Calculated properties

Compound  Symmetry  System  Method  Static relative permittivity  measured
tetragonal Hf2N2O  I4/mmm  -  DFT-PBEsol  12.9  -
BaSiO3  R-3m  +1.2% biaxial strain in the (11-20) plane  DFT-PBEsol  24.6  unstrained BaSiO3 (P212121): static permittivity 11.1 (polycrystal, 92.4% dense, Hakki-Coleman resonator)
tetragonal Fr2NbSeCl5  I4mm  -  DFT-r2SCAN  6.3  -
rhombohedral LaOH  R-3m  -  DFT-PBEsol  15.5  -
Al3InS6  Cm  +2% biaxial strain in the (001) plane  DFT-PBEsol  7.2  -
monoclinic MgB2SeS3  Cm  -  DFT-r2SCAN  9.8  -
tetragonal NaLiCuPS4  I-4  +1.6% biaxial strain in the (001) plane  r2SCAN+D3(BJ)  8.7  -
AuPO4  I-4  -  DFT-PBEsol  7.1  -